First-principles data

Zr2VMo (R-3m) by r2SCAN → elastic stiffness constant C33 176.4 GPa, elastic stiffness constant C44 45.25 GPa, largest local spin magnetic moment μ_spin 2.494 Bohr magnetons, Poisson's ratio (Voigt–Reuss–Hill average) 0.365, longitudinal wave velocity of the polycrystalline aggregate 5.033 km s⁻¹, transverse acoustic velocity vT in polycrystalline form 2.323 km s⁻¹
Zn2SiO4 (Cmmm) by r²SCAN-L (remark: doubtful) → harmonic mean of the directional hole effective masses 1.838 m_0
CdHg5Te6 (P3m1) by r2SCAN → mean atomic volume 35.5 Å^3/atom
Pt4Se3S (I-42m) by PBEsol (remark: doubtful: the cell and its end members may not have kept one structure) → mixing energy relative to PtS and PtSe in the P42/mmc structure 14.89 meV/atom
Zn3Mg3S2Te4 (P1) by LDA → me* 0.14 m_0
BaRh6Si4 (P-6m2) by HSE06 → near-Fermi-level density of states (DOS, window half-width ≈ 0.4 eV) 0.253 states/eV per atom
Rb2SCl6 (Fm-3m), +0.5% uniaxial strain along [111] by r2SCAN → E(ε) − E(0) 0.053 meV/atom, longitudinal stress in uniaxial tension (+) or compression (−) 0.126 GPa
α-Ti (P63/mmc) by MS-PBEl → mean atomic volume 17.4 Å^3/atom; vs observed: volume 17.66 Å³/atom (diffraction)
Ti2BiNaO6 (Imm2), in the unit cell of NaBiHf2O6 by PBEsol → calculated direct gap Eg,dir 2.639 eV; vs observed: unstrained Na0.5Bi0.5TiO3 (alloy, R3c): optical gap 3.03 eV (ceramic, UV-visible)
alpha-SnSe, shear strain of +2.25% between the [010] and [100] directions by r²SCAN+rVV10 (remark: doubtful: the cell may not be fully relaxed; without LO-TO splitting) → ω_max(Γ) 193 cm⁻¹
In5PSb4 (I-4) by r2SCAN → mean atomic volume 33.1 Å^3/atom
MgCa3O4 (Cmmm) by RPA@r²SCAN → heat of formation -3.11 eV per atom
AlTlMn4 (Cmmm) by r²SCAN+rVV10 (remark: doubtful: the reference from which the result counts may be unsound) → heat of formation 0.48 eV per atom
Cr7Nb (I4/mmm) by PET-OMat-S (machine-learned potential) → incompressibility 207 GPa
TaMo2SiC4 (P3m1) by HSE06 → lowest zone-center optical phonon frequency (negative if imaginary) 95.20 cm⁻¹
Lu6As2PSb3 (C2/m), in the unit cell of La6As2PSb3 by PBEsol → near-Fermi-level density of states (DOS, window half-width ≈ 0.4 eV) 0.160 states/eV per atom
Ca3SrO4 (Pm-3m), (001) biaxial strain, ε = +3% by r²SCAN+D3(BJ)-ATM → mean atomic volume 15.2 Å^3/atom
Co3Al2Ge2 (Immm) by r2SCAN → calculated band gap Eg 0.00 eV
Mg3CaSr2 (P4/mmm) by r2SCAN → near-Fermi-level density of states (DOS, window half-width ≈ 0.2 eV) 0.849 states/eV per atom, ħω_p (directional average) 4.855 eV, ħω_p,ab 4.900 eV, Drude plasma frequency for light polarized along c 4.763 eV, ρ0λ averaged over transport directions 13.50 10⁻¹⁶ Ω m², ρλ perpendicular to the c-axis 13.33 10⁻¹⁶ Ω m²
MgGeTe2 (R-3m) by PBEsol → mean atomic volume 26.0 Å^3/atom
Cd3Ir2Fe (P4/mmm), in the unit cell of FeIr2Al3 by BEEF-vdW → calculated band gap Eg 0.00 eV
TiK2TeO6 (Fm-3m) by DD-r²SCANH → calculated direct gap Eg,dir 3.531 eV, median optical excitation energy 9.397 eV
W2TaB6 (R-3m) by HSE06 → heat of formation -0.29 eV per atom
Al3GaN4 (P-43m), (111) biaxial strain, ε = +1.5% by HSE06 → calculated band gap Eg 4.50 eV; vs observed: Al0.75Ga0.25N (alloy, wurtzite, P63mc): band gap 5.25 eV (film, 300 K, deep-UV photoluminescence)